[HISS] Ta2VO6 (space group C2/m), F substituting for O (next to 1 Ta), 1 in 24: theoretical widest gap near the Fermi level = 2.086 eV, theoretical gap between filled and empty levels = 2.086 eV, net spin moment of the cell = 13 μB, largest spin moment on one atom = 2.472 μB
[rMS-RPBEl] thortveitite-type Ca2As2O7 (space group C2/m), S substituting for O (site 1 of 3), 1 in 21 (remark: doubtful: the cell's symmetry or starting geometry may have kept it from a lower structure): theoretical widest gap near the Fermi level = 2.784 eV, theoretical gap between filled and empty levels = 2.784 eV
[DD-RSH-CAM] chalcopyrite ZnGeP2 (space group I-42d, no. 122), substitutional W impurity at the Ge site, 1 out of 10 (remark: doubtful): theoretical widest gap near the Fermi level = 0.855 eV [expt.: undoped ZnGeP2 (chalcopyrite, I-42d): band gap 2.2 eV (298 K)]
[DFT-r2SCAN] Sb6SeTe8, neutral Te vacancy (site 2 of 4) in a sheet, 30-atom cell: theoretical widest gap near the Fermi level = 0.744 eV, theoretical gap between filled and empty levels = 0.744 eV
[DFT-HSE06] Ca3RuO6 (space group R-3, no. 148), substitutional N impurity at the O site (site 2 of 2), 1 out of 24 (remark: doubtful): theoretical widest gap near the Fermi level = 1.014 eV
[r2SCAN50] chalcopyrite AgAlS2 (space group I-42d), Sc substituting for Ag, 1 in 8 (remark: doubtful: the moment doesn't fit the electron count, so bands are partly filled on this k-mesh): theoretical widest gap near the Fermi level = 2.433 eV, theoretical gap between filled and empty levels = 0.000 eV, net spin moment of the cell = 1.75 μB, largest spin moment on one atom = 0.883 μB [expt.: undoped AgAlS2 (I-42d): band gap 3.19 eV (single crystal, 300 K, thermoreflectance)]
[DFT-r2SCAN] CuRhF6 (space group R-3, no. 148): theoretical widest gap near the Fermi level = 1.669 eV, theoretical gap between filled and empty levels = 0.229 eV
[evGW@r2SCAN] Ba4Nb2O9 (space group P63/m, no. 176), substitutional Ta impurity at the Nb site, 1 out of 4: theoretical widest gap near the Fermi level = 5.718 eV, theoretical gap between filled and empty levels = 5.718 eV
[GW (G0W0 from r2SCAN)] Cs2Rb2HgBi2 (space group R-3m), Sb substituting for Bi, 12.5% Sb: theoretical widest gap near the Fermi level = 1.070 eV, theoretical gap between filled and empty levels = 1.070 eV
[SOGGA] Ba2GeSe4 (space group P21/m, no. 11), substitutional Sn impurity at the Ge site, 1 out of 4: theoretical widest gap near the Fermi level = 1.425 eV, theoretical gap between filled and empty levels = 1.425 eV
[DFT-HSE06] Rb4K8Tl4SeCl15 (space group Cm): theoretical widest gap near the Fermi level = 3.063 eV, theoretical gap between filled and empty levels = 1.088 eV, largest spin moment on one atom = 0.603 μB
[DFT-HSE06] Hg2Zn6S5Se3 (space group R3m), neutral Se-on-S antisite (site 1 of 5), 48-atom cell: theoretical widest gap near the Fermi level = 0.881 eV, theoretical gap between filled and empty levels = 0.881 eV
[DFT-HSE06] MgZn7SeTe7 (space group Cm, no. 8), neutral Te vacancy (site 7 of 7), supercell of 32 atoms: theoretical widest gap near the Fermi level = 2.088 eV, theoretical gap between filled and empty levels = 2.088 eV
[DFT-HSE06] In2S3 (space group P-1), Bi substituting for S (site 1 of 3), 1 in 18: theoretical widest gap near the Fermi level = 0.515 eV, theoretical gap between filled and empty levels = 0.000 eV [expt.: undoped In2S3 (β, I41/amd): band gap 2.0 eV (direct)]
[DFT-HSE06] Mg3Cd3S2Se4 (space group P3m1), As substituting for S (next to 4 Mg), 1 in 8 (remark: doubtful): theoretical widest gap near the Fermi level = 0.970 eV
[TASK] Ga2S3 (space group I41md, no. 109), substitutional Ge impurity at the Ga site, 25% Ge-doped: theoretical widest gap near the Fermi level = 1.404 eV, theoretical gap between filled and empty levels = 0.000 eV [expt.: undoped Ga2S3 (Cc): band gap 2.8 eV]
[HISS] In4Al3P3As4 (space group P1, no. 1): theoretical widest gap near the Fermi level = 1.589 eV, theoretical gap between filled and empty levels = 1.589 eV
[DFT-HSE06] C40 CrSi2, substitutional Be impurity at the Si site, 1 out of 18: theoretical widest gap near the Fermi level = 0.325 eV, theoretical gap between filled and empty levels = 0.325 eV, net spin moment of the cell = 2 μB, largest spin moment on one atom = 1.092 μB [expt.: undoped CrSi2 (P6222): band gap 0.3 eV (approximate value)]
[DFT-HSE06] CuIn5S4Se4 (space group P-42m), neutral In vacancy (next to 4 Se), 28-atom cell (remark: doubtful): theoretical widest gap near the Fermi level = 0.589 eV [expt.: CuIn5S4Se4 (phase not stated): band gap 1.3 eV (film, spray-pyrolysed)]
[DFT-HSE06] bridgmanite (MgSiO3) (space group Pnma, no. 62), substitutional Fe impurity at the Mg site, 1 out of 8: theoretical widest gap near the Fermi level = 4.139 eV, theoretical gap between filled and empty levels = 4.139 eV, net spin moment of the cell = 4 μB, largest spin moment on one atom = 3.564 μB [expt.: undoped MgSiO3 (enstatite, Pbca): band gap 8.8 eV (300 K, normal-incidence specular reflectance)]
[BEEF-vdW] In4Ga3N7 (space group Cm, no. 8), substitutional Ti impurity at the In site (site 3 of 4), 1 out of 12: theoretical widest gap near the Fermi level = 0.273 eV, theoretical gap between filled and empty levels = 0.000 eV
[DD-r2SCANH] wurtzite ZnSe (space group P63mc, no. 186), substitutional Ta impurity at the Zn site, 12.5% Ta-doped: theoretical widest gap near the Fermi level = 1.200 eV, net spin moment of the cell = 3 μB, largest spin moment on one atom = 1.591 μB [expt.: undoped ZnSe (wurtzite, P63mc): band gap 2.83 eV]
[DFT-PBEsol] scheelite-type CaMoO4 (space group I41/a, no. 88), substitutional Si impurity at the O site, 1 out of 16 (remark: doubtful: the cell isn't fully relaxed): theoretical widest gap near the Fermi level = 1.161 eV, theoretical gap between filled and empty levels = 0.114 eV [expt.: undoped CaMoO4 (tetragonal scheelite, I41/a): band gap 3.79 eV (powder, UV-vis diffuse reflectance)]
[PBEsol0] In7NP6 (space group Imm2, no. 44), neutral antisite P on the In sublattice (site 4 of 4), supercell of 28 atoms: theoretical widest gap near the Fermi level = 1.440 eV, theoretical gap between filled and empty levels = 1.440 eV